Simulation summary

MACE-MPA-0 (machine-learned potential) run on Ag6AsPS8 (#6) finished: volume = 22.8 Å³/atom
SevenNet-l3i5 (machine-learned potential) run on HfReS2Te2 (#44) finished: volume = 25.4 Å³/atom
rVV10 run on t-Te finished: volume = 35.7 Å³/atom; vs experiment: volume = 33.99 Å³/atom (diffraction)
PET-OMAD-S (machine-learned potential) run on GeSi5 (#44) finished: volume = 20.4 Å³/atom
EAM (force field) run on Fe2Pd3Pt3 (#42) finished: volume = 13.8 Å³/atom
r2SCAN+rVV10 run on berndtite (SnS2) (#164) finished: volume = 23.1 Å³/atom
DFT (LDA) run on Cd3HgTe4 (P-43m) finished: volume = 32.7 Å³/atom
DFT-PBEsol run on CoNiSi (#62) finished: volume = 10.5 Å³/atom